| Formula | Space group | System | experiment | Theory | Remark | Formation energy [eV per atom] |
|---|---|---|---|---|---|---|
| GeSn₃O₈ | P2/m, no. 10 | - | - | r²SCAN | - | -1.8 |
| Cu₂AuAsSe₄ | P4̄2m, no. 111 | - | - | LDA | doubtful: it includes the strain energy of another functional's geometry | 0.0 |
| VZr₃N₄ | Cmmm, no. 65 | - | - | MACE-MPA-0 (machine-learned potential) | - | -1.5 |
| CsTiBr3 | P63/mmc | - | - | LDA | doubtful: it includes the strain energy of another functional's geometry | -1.7 |
| BaScAlB2O7 | R3 | - | - | MACE-MPA-0 (machine-learned potential) | - | -3.1 |
| MoSeTe | Pnma, no. 62 | - | - | PET-OMat-S+D3(BJ) (machine-learned potential) | - | -0.5 |
| In₂Sc₃N₅ | R3̄m, no. 166 | - | - | LDA | doubtful: it includes the strain energy of another functional's geometry | -1.4 |
| Sb₃GaSe₂Te₄ | Cm, no. 8 | atomically thin sheet, 1-layer-thick film | - | PET-OMat-S (machine-learned potential) | doubtful: it includes the strain energy of another functional's geometry | -0.2 |
| PdAu | R-3m | - | - | PBEsol | doubtful: it includes the strain energy of another functional's geometry | 0.0 |
| InScN₂ | Pmm2, no. 25 | - | - | LDA | doubtful: it includes the strain energy of another functional's geometry | -1.1 |
| HgCd₅Se₃Te₃ | Cm, no. 8 | - | - | PBEsol | - | -0.4 |
| Ga₄Sb₃As | P4̄3m, no. 215 | - | - | PET-OMat-S (machine-learned potential) | - | -0.2 |
| SnTiO4 | P312 | - | - | PBEsol | - | -2.2 |
| VMnN₂ | R3̄m, no. 166 | - | - | PBE | - | -0.6 |
| Mo₂Se₂TeS | - | atomically thin sheet | - | r²SCAN | doubtful: it includes the strain energy of another functional's geometry | -0.6 |
| hexagonal GaTe | P63/mmc | - | GaTe (C2/m): formation enthalpy = -78.8 kJ/mol (298 K, calorimetry) | SevenNet-l3i5 (machine-learned potential) | doubtful: it includes the strain energy of another functional's geometry | -0.4 |
| D019 Co₃Mo | - | - | formation enthalpy = -21.2 kJ/mol (298 K, solid-electrolyte emf data) | r²SCAN | doubtful: it includes the strain energy of another functional's geometry | 0.1 |
| As₂O₃ | Fdd2, no. 43 | atomically thin sheet, 1-layer-thick film | - | PBE+D2 | - | -1.1 |
| MoWS₂Te₂ | Cm, no. 8 | - | - | r²SCAN+D3(BJ) | - | -0.5 |
| GaAlCdTe₄ | I4̄, no. 82 | - | - | MS2 | - | -0.4 |
| In₂Ag₅Cd | I4/mmm, no. 139 | - | - | vdW-DF-C09 | doubtful: it includes the strain energy of another functional's geometry | 0.0 |
| YLa₃Se₄ | Pm3̄m, no. 221 | - | - | LDA | - | -2.0 |
| PtPdSTe | Pmm2, no. 25 | - | - | AM05 | doubtful: it includes the strain energy of another functional's geometry | -0.2 |
| TiHfSe₄ | C2/m, no. 12 | - | - | PBE+D3(BJ) | - | -1.2 |
| GeSi₅ | Imm2, no. 44 | - | - | PBEsol | - | 0.0 |
| GaIn₂AlO₆ | R3, no. 146 | - | - | MACE-MPA-0 (machine-learned potential) | - | -2.1 |
| Ti₃CN₂ | Immm, no. 71 | - | - | PBEsol | - | -1.7 |
| WCrCN | Pmm2, no. 25 | - | - | r²SCAN+rVV10 | doubtful: it includes the strain energy of another functional's geometry | -0.3 |
| cubic TiP₂O₇ | Pa3̄, no. 205 | - | - | PBEsol | - | -2.6 |
| Ge₃Sb₆SeS₂Te₉ | - | atomically thin sheet | - | PET-OMat-S (machine-learned potential) | - | -0.1 |
| Al₂VSc | Pmmm, no. 47 | - | - | MACE-MPA-0 (machine-learned potential) | - | -0.2 |
| BiSbTe3 | C2/m | - | - | r²SCAN+D4 | doubtful: it includes the strain energy of another functional's geometry | -0.2 |